DFT results

Crystal  Space group  Theory  Atomic volume [Å3/atom]  experiment
TaAg2  P6/mmm, no. 191  DFT-PBEsol  16.6  -
Sc2SbBi  Pbcm, no. 57  PET-OMat-S (machine-learned potential)  27.2  -
Ni5In3  Cmmm, no. 65  DFT-PBEsol  13.7  -
KTaO3  Pm-3m  mBEEF  12.7  volume = 12.69 Å³/atom (298 K, diffraction)
Ti4Co16Cu3Ni  P-43m, no. 215  EAM (force field)  12.6  -
ZrCoNiIn  F-43m  SevenNet-l3i5 (machine-learned potential)  15.8  -
InAlBP3  Cm, no. 8  DFT-r2SCAN  18.6  -
ilmenite-type zinc metagermanate  R-3, no. 148  DFT-PBEsol  9.9  -
Hf3Ta3Ir10  P2/m, no. 10  DFT-PBEsol  15.7  -
TlInSe  C2/m, no. 12  PET-OMat-S (machine-learned potential)  31.7  -
Sc3RuCoAlGa3  P-6, no. 174  DFT-r2SCAN  16.5  -
HfSc3Ge4Sb4  I4mm, no. 107  DFT-r2SCAN  21.3  -
V2Ni13  P-1, no. 2  DFT-r2SCAN  10.6  -
YNiZn3  P21/m, no. 11  DFT-PBEsol  16.3  -
UMn4P2  P42/mnm, no. 136  DFT (LDA)  12.1  -
BaMgAg  P4/nmm, no. 129  DFT-r2SCAN  32.0  -
ordered K0.5Na0.5LiTiCrSe4  C2/m, no. 12  SevenNet-0 (machine-learned potential)  20.9  -
Ca2NiO4  Fd-3m, no. 227  DFT-r2SCAN  13.3  -
ordered SrPd2In0.75Ga0.25  Fmm2, no. 42  DFT-PBEsol  22.7  -
IrRuRh3Pt2  Cm, no. 8  DFT-HSE06  14.0  -
Ti3VMo4Pd4  I4mm  DFT-r2SCAN  15.3  -
Ba2ZnSeO6  Fm-3m, no. 225  DFT-PBEsol  12.6  -
AuAlTe2  I-42d  DFT-PBEsol  29.5  -
Rh2ZnGe  P4/mmm, no. 123  r2SCAN+D3(BJ)-ATM  13.5  -